Calculated properties

| Crystal | Symmetry | System | Method | Remark | Highest Γ-point phonon frequency [cm-1] | expt. |
|---|---|---|---|---|---|---|
| Li2O | Pn-3m, #224 | - | PBEsol | without LO-TO splitting | 746 | Li2O (antifluorite, Fm-3m): highest zone-centre phonon = 520 cm⁻¹ (powder, Raman spectroscopy) |
| Fe2CoPt | R3m, #160 | - | EAM (force field) | without LO-TO splitting | 276 | - |
| TiO2 | P2_1/c, #14 | on the lattice of HfO2 | MACE-MPA-0 (machine-learned potential) | doubtful: a control may not isolate what it is meant to, or may not be quite as described; without LO-TO splitting | 744 | unstrained TiO2 (rutile, P42/mnm): highest zone-centre phonon = 826 cm⁻¹ (single crystal, B2g mode) |
| NbPt2Si3 | Pmc2_1, #26 | - | PET-OMAD-S (machine-learned potential) | without LO-TO splitting | 419 | - |
| Bi5SbSe4Te5 | Cm, #8 | - | GFN1-xTB (tight binding) | without LO-TO splitting | 200 | - |
| Ga3PAs2 | I-4m2 | - | PBE | without LO-TO splitting | 336 | - |
| Ga4Te2SeS | P3m1 | +2.4% biaxial strain in the (0001) plane, other dimensions held | PET-MAD-S 1.6+D3(BJ) (machine-learned potential) | without LO-TO splitting | 298 | - |
| stishovite (SiO2) | P42/mnm | at 5 GPa | revPBE+D3(BJ) | without LO-TO splitting | 955 | SiO2 (rutile (stishovite), P42/mnm) at ambient pressure: highest zone-centre phonon = 967 cm⁻¹ (Raman scattering) |
| AsPO5 | Cc, #9 | - | MACE-MPA-0 (machine-learned potential) | without LO-TO splitting | 1243 | - |
| RbLaS2 | R-3m, #166 | +2% biaxial strain in the (0001) plane | WC | without LO-TO splitting | 235 | - |
| B1 YN | - | - | optB88-vdW | without LO-TO splitting | 184 | - |
| ZnHgS2 | P3m1 | on the lattice of CdHgS2 | optB88-vdW | without LO-TO splitting | 268 | - |
| HfWTi2C4 | C2/m, #12 | - | SevenNet-0 (machine-learned potential) | without LO-TO splitting | 662 | - |
| alpha-quartz GeO2 | - | - | rigid-ion Morse (force field) | without LO-TO splitting | 1040 | highest zone-centre phonon = 960 cm⁻¹ (Raman) |
| scheelite-type KTcO4 | I4_1/a, #88 | at 6 GPa | MACE-MPA-0 (machine-learned potential) | without LO-TO splitting | 927 | - |
| Al2SbAs | P-4m2 | - | PBEsol | without LO-TO splitting | 355 | - |
| InAl2Sb3 | P3m1 | at 4.5 GPa | r2SCAN | without LO-TO splitting | 350 | - |
| hexagonal GaN | - | +2.4% uniaxial strain along [1-100] | PBE | without LO-TO splitting | 670 | unstrained GaN (P63mc): highest zone-centre phonon = 692 cm⁻¹ (300 K, inelastic x-ray scattering) |
| trigonal Te | P3_121, #152 | +1% biaxial strain in the (0001) plane | PBEsol | without LO-TO splitting | 127 | unstrained Te (hexagonal (trigonal) tellurium, P3121): highest zone-centre phonon = 141.1 cm⁻¹ (Raman) |
| Ge2Sn5C5 | Cm, #8 | - | PET-OMAD-S (machine-learned potential) | doubtful: it relaxed to a cell whose proportions differ from the given one's by over 8%; without LO-TO splitting | 1124 | - |
| B1 PbS | - | - | MS2 | without LO-TO splitting | 61 | highest zone-centre phonon = 65.04 cm⁻¹ (300 K, zone-centre TO phonon) |
| Sr2NCl | R-3m, #166 | +2% biaxial strain in the (0001) plane, other dimensions held | CHGNet 0.3.0+D3(BJ) (machine-learned potential) | without LO-TO splitting | 313 | - |
| LiI | Fm-3m | at 3 GPa | r2SCAN | without LO-TO splitting | 195 | LiI (Fm-3m): highest zone-centre phonon = 144 cm⁻¹ (film, far-infrared transmission) |
| PbAs | P-6m2 | - | PBEsol | without LO-TO splitting | 76 | - |
| ordered W0.75Mo0.25O3 | P4, #75 | -3% biaxial strain in the (001) plane | PBE | without LO-TO splitting | 1038 | - |
| W2CTa | R-3m | - | PET-OMAD-S (machine-learned potential) | without LO-TO splitting | 613 | - |
| B2 W0.5Mo0.5 | - | +1.5% biaxial strain in the (001) plane, other dimensions held | EAM (force field) | without LO-TO splitting | 184 | - |
| BaSn2PAs | P4mm, #99 | - | PET-MAD-S 1.6 (machine-learned potential) | without LO-TO splitting | 226 | - |
| InGaSb2 | P3m1 | - | PET-OMat-S+D3(BJ) (machine-learned potential) | without LO-TO splitting | 200 | - |
| Cd4SeSTe2 | Pm | - | PBEsol | without LO-TO splitting | 260 | - |
| Cd2SeTe | P3m1 | -0.8% biaxial strain in the (0001) plane | PBEsol | without LO-TO splitting | 178 | - |
| cubic ScN | - | +2.4% biaxial strain in the (001) plane | PET-MAD-S 1.6 (machine-learned potential) | without LO-TO splitting | 396 | ScN (Fm-3m): highest zone-centre phonon = 340.7 cm⁻¹ (film, spectroscopic ellipsometry) |